{"compound": "AuCu3-type YTl3", "space_group": "Pm-3m", "method": "r²SCAN", "volume [Å³ per atom]": 26.5, "experiment": "volume = 25.63 Å³/atom (diffraction)"}
{"compound": "triclinic ordered MgPbSb0.5P0.5As", "space_group": "P1", "method": "PBEsol", "volume [Å³ per atom]": 29.7}
{"compound": "trigonal AlGa5N5As", "space_group": "P3m1", "system": "at 6 gigapascals", "method": "rev-vdW-DF2", "volume [Å³ per atom]": 12.6}
{"compound": "B2 TaRu", "method": "PBEsol", "volume [Å³ per atom]": 15.5, "experiment": "volume = 16.19 Å³/atom (diffraction)"}
{"compound": "La2ScAlO6", "space_group": "C2/m", "method": "HSE06", "volume [Å³ per atom]": 12.0}
{"compound": "rhombohedral Sr2RhAl", "space_group": "R3m", "method": "r²SCAN", "volume [Å³ per atom]": 33.3}
{"compound": "trigonal KCoAu3C6N6", "space_group": "P312", "method": "r²SCAN", "remark": "doubtful: the run may have ended in a false, metastable or unconverged electronic or spin state", "volume [Å³ per atom]": 17.7, "experiment": "volume = 18.54 Å³/atom (diffraction)"}
{"compound": "tetragonal Ga3B2Sb5", "space_group": "I-4m2", "method": "r²SCAN", "volume [Å³ per atom]": 24.2}
{"compound": "monoclinic AuAsTe", "space_group": "C2/c", "method": "HSE06", "volume [Å³ per atom]": 26.8}
{"compound": "trigonal Sn3Sc2Se6", "space_group": "P-31m", "method": "r²SCAN", "volume [Å³ per atom]": 27.7}
{"compound": "tetragonal IrPtNi4Al6", "space_group": "I4mm", "method": "PBEsol", "volume [Å³ per atom]": 12.5}
{"compound": "CsCl-type RuAl", "system": "(110) biaxial strain, ε = +0.8%", "method": "PBEsol", "volume [Å³ per atom]": 13.3, "experiment": "unstrained RuAl (Pm-3m): volume = 13.39 Å³/atom (diffraction)"}
{"compound": "trigonal SnHg2STe2", "space_group": "P3m1", "method": "r²SCAN", "volume [Å³ per atom]": 32.8}
{"compound": "rhombohedral Te", "space_group": "R-3", "system": "at 1 gigapascals", "method": "HSE06", "volume [Å³ per atom]": 34.3, "experiment": "Te (P3221) at ambient pressure: volume = 33.77 Å³/atom (diffraction)"}
{"compound": "tetragonal Sc5MnPd4", "space_group": "P4/mmm", "method": "PBEsol", "volume [Å³ per atom]": 17.0}
{"compound": "rhombohedral Ga2NAs", "space_group": "R3m", "system": "(0001) biaxial strain, ε = +1.6%", "method": "SevenNet-0 (machine-learned potential)", "volume [Å³ per atom]": 18.3}